Simulation summary

titanium orthosilicate (TiSiO4) (Cmmm), (001) plane strained biaxially by +1.5% by rigid-ion Morse (force field) → energy relative to the unstrained structure 5.487 meV/atom, average in-plane stress (σ_xx + σ_yy)/2 (tensile > 0) 5.967 GPa
NbO2 (C2/m), +2.25% biaxial strain in the (001) plane, other dimensions held by WC → energy relative to the unstrained structure 19.02 meV/atom, average in-plane stress (σ_xx + σ_yy)/2 (tensile > 0) 9.601 GPa
Ga2InScO6 (R3), (0001) plane strained biaxially by +2.4% by PBE → total (electronic + ionic) dielectric constant 20
Hg4SSeTe2 (Cm) by Stillinger-Weber (force field) → volume per atom 30 Å3/atom
GaB2P3 (I-4m2) by PBEsol (remark: without LO-TO splitting) → highest Γ-point phonon frequency 732 1/cm
Ba2ZrTiO6 (P4/mmm), -1.5% biaxial strain in the (001) plane by PBE → strain perpendicular to the (001) plane 0.996 %
ordered Sc0.5In0.5N (P4/mmm), ε = +3% along [001], all other strain components zero by HSE03 → computed band-gap energy 1.2 eV
NbTaNa2O6 (R3), (0001) plane strained biaxially by +2%, remaining dimensions unchanged by HSE06@PBE → computed lowest direct bandgap 6.137 eV
AlBN2 (Pmm2), at 1 GPa by GLLB-SC (remark: doubtful) → directional harmonic mean hole mass ⟨1/m_h*⟩⁻¹ 1.094 m₀
ordered InTe0.5Se0.5 (P-6m2) by PET-OMAD-S+D3(BJ) (machine-learned potential) → volume per atom 30 Å3/atom
yttrium scandate (YScO3) (R-3c) by r²SCAN → directional harmonic mean hole mass ⟨1/m_h*⟩⁻¹ 0.804 m₀
PdCuPtSn (F-43m), at 5 GPa by MACE-MPA-0 (machine-learned potential) → volume per atom 16 Å3/atom
NiRu3 (Pmmm), 5 GPa by PBEsol → D(E) averaged from about 0.2 eV below to about 0.2 eV above E_F 1.180 states/eV per atom, average band velocity magnitude at E_F 3.844 10⁵ m/s
c-hafnium oxide by optB88-vdW → volume per atom 11 Å3/atom [experiment: volume 11.15 Å³/atom (diffraction)]
Al2Ga4P3Sb3 (Pm) by r²SCAN0 → computed band-gap energy 1.2 eV
orthorhombic Ni4B3, (010) plane strained biaxially by -1.6% by PBEsol → unit cell dimension a 11.62 angstrom, b 3.036 angstrom, unit-cell edge length c 6.388 angstrom, ρ_calc 7.873 g/cm³, mean NN distance 1.974 angstrom, minimum first-shell coordination distance d_min of B 1.798 angstrom [experiment: Ni4B3 (Pnma): a = 11.954, b = 2.982, c = 6.568 Å (diffraction, on the paper's own axes); unstrained Ni4B3 (o-Ni4B3, orthorhombic, Pnma): density 7.55 g/cm³]
MoVS2Se2 (P-6m2) by LDA → D(E) averaged from about 0.2 eV below to about 0.2 eV above E_F 0.533 states/eV per atom, largest local magnetic moment (spin contribution) 0.000 μ_B, spin polarization ratio near the Fermi energy -4.74 %
CdSnO3 (C2/m), -1% biaxial strain in the (010) plane by PBE → unit cell dimension a 13.83 angstrom, b 3.358 angstrom, unit-cell edge length c 6.433 angstrom, ρ_calc 6.437 g/cm³, mean NN distance 2.063 angstrom, minimum first-shell coordination distance d_min of Cd 2.151 angstrom [experiment: unstrained CdSnO3 (perovskite type, Pnma): density 7.615 g/cm³ (X-ray cell volume)]
AlGa2InSb4 (Cm), 6 GPa by PBEsol → volume per atom 27 Å3/atom
Fe2CoNi (P4/mmm), -2.25% uniaxial strain along [100] by rev-vdW-DF2 → density of states at the Fermi level 1.228 states/eV per atom, average band velocity magnitude at E_F 2.792 10⁵ m/s, spin polarization ratio near the Fermi energy -22.64 %, largest local magnetic moment (spin contribution) 2.381 μ_B
InGaNSb (R3m), +2.4% biaxial strain in the (10-10) plane by SCAN → D(E) averaged from about 0.2 eV below to about 0.2 eV above E_F 0.242 states/eV per atom
In3GaP4 (P-43m), on the lattice of In3GaAs4 by PET-OMat-S (machine-learned potential) → longitudinal sound speed in the polycrystalline material 4.292 km/s, transverse wave speed c_T in a polycrystalline solid 2.777 km/s, Debye temperature from elastic constants 298.2 K
sodium niobate (NaNbO3) (R3m), (0001) plane strained biaxially by -1.5% by r²SCAN → energy relative to the unstrained structure 5.022 meV/atom, average in-plane stress (σ_xx + σ_yy)/2 (tensile > 0) -4.370 GPa
ScGe2SbSe5 (P3m1), +1.5% uniaxial strain along [1-100] by HSE06 → computed band-gap energy 1.0 eV
ordered Sn0.2Si0.8C (P3m1) by PBE → conduction-band effective mass 0.33 m₀
Ti2PbSrO6 (P4mm) by PBE → unit cell dimension a 5.530 angstrom, unit-cell edge length c 4.223 angstrom, ρ_calc 6.256 g/cm³, mean NN distance 2.024 angstrom, minimum first-shell coordination distance d_min of Ti 1.792 angstrom, longest Ti bond length in the first coordination shell 1.980 angstrom
CdCsF2I (Pmmm), lattice fixed to that of CsPbF2I by HSE06@PBE → computed lowest direct bandgap 2.765 eV
Ta3ZrC4 (R-3m) by PET-MAD-S 1.6 (machine-learned potential) → volume per atom 12 Å3/atom
fcc Ir (Fm-3m) by PBE → D(E) averaged from about 0.2 eV below to about 0.2 eV above E_F 0.975 states/eV per atom, average band velocity magnitude at E_F 7.500 10⁵ m/s, arithmetic mean of the Voigt and Reuss shear moduli 222.8 GPa, polycrystalline Young's modulus (Hill) 551.1 GPa, C11 587.9 GPa, C12 229.9 GPa [experiment: shear modulus 209 GPa (polycrystal, 298 K), Young's modulus 517 GPa (polycrystal, annealed), C11 600 GPa (fcc, single crystal, 298 K), C12 242 GPa (single crystal, 300 K)]
Al2B2N3P (Pmm2) by AM05 → directional harmonic mean hole mass ⟨1/m_h*⟩⁻¹ 1.191 m₀
SnPb2SeTe2 (Imm2), (010) plane strained biaxially by -0.8% by r²SCAN → unit cell dimension a 4.455 angstrom, b 6.375 angstrom, unit-cell edge length c 13.50 angstrom, ρ_calc 7.512 g/cm³, mean NN distance 3.097 angstrom, minimum first-shell coordination distance d_min of Sn 3.089 angstrom
PtRh (R-3m), (0001) plane strained biaxially by -0.8% by PBE → D(E) averaged from about 0.2 eV below to about 0.2 eV above E_F 1.768 states/eV per atom, average band velocity magnitude at E_F 4.109 10⁵ m/s, energy relative to the unstrained structure 2.889 meV/atom, average in-plane stress (σ_xx + σ_yy)/2 (tensile > 0) -3.751 GPa